Within MS-PBEl, AgCuIn [I4mm] is found to have an enthalpy of formation of 0.02 eV atom⁻¹.

Within SCAN, tetragonal Ge4LaTi2 [I4/mmm, tetragonal] (remark: doubtful: it includes the strain energy of another functional's geometry) is found to have an enthalpy of formation of -0.56 eV atom⁻¹.

trigonal BiMg2SbSr [P3m1, trigonal] was studied in DFT-LDA, where its electron effective mass equals 0.29 m₀.

Within HSE, rhombohedral GeO6Sc2Zn [R-3, rhombohedral] (remark: doubtful) is found to have a directionally averaged hole effective mass (harmonic mean) of 3.241 m₀.

Within PET-OMat-S (machine-learned potential), hexagonal AsBaLi [P-6m2, hexagonal] is found to have a lattice thermal conductivity at 300 K, averaged over x, y and z of 2.374 W/(m K), a κL perpendicular to c at 300 K of 2.167 W/(m K), a lattice thermal conductivity κL along c at 300 K of 2.789 W/(m K) and an average κL at 300 K (isotopically pure) of 2.401 W/(m K).

Within r²SCAN, monoclinic Bi3Cs3SSe3Te2 [Cm, monoclinic] is found to have an electron effective mass of 0.20 m₀.

KNa2LaI6 [R3] was studied in GGA-PBEsol (remark: without LO-TO splitting), where its highest-frequency Γ mode without LO–TO splitting equals 152 cm⁻¹.

Cu2ZnSnS4 [I-42m] (+1.5% uniaxial strain along [100]) was studied in HSE, where its calculated direct gap Eg,dir equals 1.222 eV, its strain energy per atom equals 0.714 meV atom⁻¹ and its σ (uniaxial, tension positive) equals 0.778 GPa.

Within r2SCAN+D3(BJ)-ATM, RbScS2O8 [P-3m1] (remark: doubtful) is found to have a directionally averaged hole effective mass (harmonic mean) of 3.309 m₀.

tetragonal Si11Sn [P-4m2, tetragonal] was studied in GGA-PBEsol, where its G_VRH equals 55.32 GPa, its modulus of elasticity (Hill average) equals 137.0 GPa, its c11 equals 167.3 GPa, its c12 equals 36.27 GPa and its c13 equals 58.77 GPa.

Within GGA-PBEsol, orthorhombic O4PdSr2 [Cmmm, orthorhombic] is found to have an atomic volume of 16.5 Å³ per atom.

tetragonal CoNZn3 [P4/mmm, tetragonal] (uniaxial [001] strain of -1%) was studied in r²SCAN, where its mean transverse strain ε_trans equals 0.347 %.

orthorhombic MoO4W [Cmmm, orthorhombic] (uniaxial [001] strain of -2.25%) was studied in r²SCAN, where its electronic density of states near the Fermi level (within about 0.2 eV) equals 0.257 states/eV per atom, its ħω_p (directional average) equals 4.003 eV, its directionally averaged resistivity–mean free path product equals 17.33 10⁻¹⁶ Ω m² and its σ (uniaxial, tension positive) equals -10.36 GPa.

Within r²SCAN, Sn5S3Te2 [C2/m] (on the lattice of Pb5S3Te2) (remark: doubtful: the gap is so narrow that the bands may be crossed or inverted) is found to have a calculated bandgap energy of 0.08 eV.

Within TM, triclinic AsNbP [P-1, triclinic] is found to have an atomic volume of 16.8 Å³ per atom.

orthorhombic CuO2Sr (under +3.6% shear between [010] and [001]) was studied in r²SCAN (remark: without LO-TO splitting), where its highest-frequency Γ mode without LO–TO splitting equals 578 cm⁻¹. In experiments on unstrained CuO2Sr (Cmcm), the highest zone-centre phonon is 580 cm⁻¹ (single crystal, polarized far-infrared reflectivity fit).

Mg2Ga3 [R-3m] was studied in PET-OMat-S (machine-learned potential), where its softest optical mode frequency at q = 0 (negative if unstable) equals 49.88 cm⁻¹.

Within GGA-PBEsol, rhombohedral B2NSb [R3m, rhombohedral] is found to have an atomic volume of 11.9 Å³ per atom.

Within PET-OMat-S (machine-learned potential), tetragonal BaS4W [I4_1/a, tetragonal] is found to have an enthalpy of formation of -1.04 eV atom⁻¹.

orthorhombic NOSb [I2_12_12_1, orthorhombic] was studied in HSE, where its calculated bandgap energy equals 2.55 eV.

Within HSE12, trigonal Cu3In2 [P-3m1, trigonal] is found to have a calculated bandgap energy of 0.00 eV.

orthorhombic Au8MoW [Cmmm, orthorhombic] was studied in rev-vdW-DF2, where its electronic density of states near the Fermi level (within about 0.2 eV) equals 0.517 states/eV per atom.

TiZr2MoN4 [P3m1] was studied in r²SCAN (remark: doubtful), where its atomic volume equals 11.2 Å³ per atom.

Within GGA-PBEsol, trigonal PdSe8SrV2 [P-3, trigonal] is found to have an enthalpy of formation of -0.56 eV atom⁻¹.